DFT results

Task: estimate the GGA-PBE result for HfCrC (Pnma).
Answer: formation energy -0.30 eV per atom

Q: What does GGA-PBEsol give for a 2D sheet of HfTe₂I₂?
A: The hole effective mass (harmonic mean over directions) is 1.303 m_e.

Task: estimate the GGA-PBEsol result for PbGeC2 (P-4m2) (-2% uniaxial strain along [110]).
Answer: avg. transverse strain εT 0.622 %

Task: estimate the rVV10 result for PdSeS (#29) (-1.5% biaxial strain in the (001) plane).
Answer: distance from Pd to its farthest first-shell neighbor 2.507 Å and strain perpendicular to the (001) plane 0.682 %

Q: What does GGA-PBEsol give for Pb₇SnS₄Se₄ (#65) (-1% biaxial strain in the (100) plane)?
A: The strain-induced change in total energy is 1.891 meV per atom and the mean in-plane stress σ∥ (positive = tensile) is -1.108 GPa.

Task: estimate the GFN1-xTB (tight binding) result for Ga₂AlAs₃ (#119).
Answer: stiffness matrix element C44 37.10 GPa

Task: estimate the GGA-PBEsol result for Ca10As5ClBr4 (R-3m).
Answer: formation energy -1.63 eV per atom

Q: What does GGA-PBEsol give for ZrV₃Si₈ (#8)?
A: The formation energy is -0.43 eV per atom.

Q: What does PBE+U give for Ca₄RuMnO₈ (#123)?
A: The formation energy is -2.64 eV per atom.

Task: estimate the MACE-MPA-0 (machine-learned potential) result for wolframite-type scandium orthotantalate.
Answer: V/N 12.0 Å^3/atom

Task: estimate the PET-MAD-S 1.6 (machine-learned potential) result for Cs3ClBr2 (P-6m2).
Answer: formation energy -2.15 eV per atom

Task: estimate the GGA-PBE result for LiLaZrTiO₆ (#10).
Answer: theoretical density 4.995 g/cm3, average distance from each atom to its closest neighbor 2.098 Å, cell length a 5.456 Å, lattice parameter b 4.080 Å, length of lattice vector c 5.689 Å and ∠(a, c) of the conventional cell 90.87 °

Task: estimate the GGA-PBE result for Ba₄GaTaO₈ (#12).
Answer: hole effective mass (harmonic mean over directions) 3.342 m_e

Q: What does GGA-PBE give for CaCdAsI (Pmm2)?
A: The wavenumber of the lowest-lying optical phonon at the Brillouin zone centre (negative if imaginary) is 31.93 cm⁻¹.

Q: What does GGA-PBE give for MnIrNiIn (#216)?
A: The calculated energy band gap is 0.00 eV.

Task: estimate the GGA-PBE result for TiPdAl2 (Fm-3m) (at 4.5 GPa) (remark: doubtful).
Answer: max. atomic spin moment ms 0.013 μ_B

Task: estimate the GGA-PBEsol result for Fe4SbAs (P4mm) (-3.6% biaxial strain in the (110) plane).
Answer: V/N 13.3 Å^3/atom

Task: estimate the Tersoff (force field) result for SiGe (P3m1) (-0.75% biaxial strain in the (0001) plane).
Answer: wavenumber of the lowest-lying optical phonon at the Brillouin zone centre (negative if imaginary) 101.7 cm⁻¹

Q: What does optB88-vdW give for gallium monosulfide (#194) (started as wurtzite)?
A: The V/N is 23.0 Å^3/atom.

Task: estimate the r2SCAN meta-GGA result for Na2F3 (R-3c).
Answer: electronic DOS in a window of about ±0.2 eV centered on the Fermi energy 1.825 states/eV per atom

Q: What does PET-OMAD-S (machine-learned potential) give for W₂Ta₃ (#69)?
A: The V/N is 16.8 Å^3/atom.

Task: estimate the PBE+D3(BJ) result for Mo₃ReS₈ (#25).
Answer: V/N 17.2 Å^3/atom

Q: What does GGA-PBEsol give for lead zirconate titanate 50/50 (#123)?
A: The cell length a is 4.048 Å, the length of lattice vector c is 8.020 Å, the theoretical density is 8.205 g/cm3, the average distance from each atom to its closest neighbor is 2.140 Å, the d_min(Ti–first shell) is 1.909 Å and the distance from Ti to its farthest first-shell neighbor is 2.024 Å.

Q: What does HSE06@PBE give for a 2D sheet of BiSbTe₃ (+0.75% biaxial strain in its plane)?
A: The valence band maximum below the vacuum level is 5.37 eV.

Task: estimate the PET-OMat-S (machine-learned potential) result for Ni₂AuIn₃ (#65).
Answer: incompressibility 95 GPa

Task: estimate the MACE-MPA-0 (machine-learned potential) result for RuAl2B6 (R-3m).
Answer: formation energy 0.02 eV per atom

Q: What does GGA-PBE give for LaTiTaO₆ (#33) (-2.25% biaxial strain in the (001) plane)?
A: The cell length a is 10.85 Å, the lattice parameter b is 5.352 Å, the length of lattice vector c is 7.756 Å, the theoretical density is 6.839 g/cm3, the average distance from each atom to its closest neighbor is 1.964 Å and the d_min(O–first shell) is 1.860 Å.

Q: What does PET-OMAD-S (machine-learned potential) give for HfMoN2 (P-6m2)?
A: The V/N is 12.3 Å^3/atom.

Task: estimate the GGA-PBE result for Ga₅AlN₆ (#157).
Answer: V/N 11.6 Å^3/atom

Q: What does GW (G0W0 from PBE) give for CaF2 (Fm-3m)?
A: The calculated energy band gap is 10.41 eV.
Measurements on it find a band gap of 12.0 eV.

Task: estimate the PET-OMat-S (machine-learned potential) result for V₆PN₂ (#162) (P-31m order with 33% unlike pairs).
Answer: V/N 11.9 Å^3/atom

Q: What does PBE0@PBE give for cubic BAs (F-43m)?
A: The calculated energy band gap is 2.45 eV.
Experimentally, it has a band gap of 1.83 eV (zincblende, single crystal, UV-Vis transmission).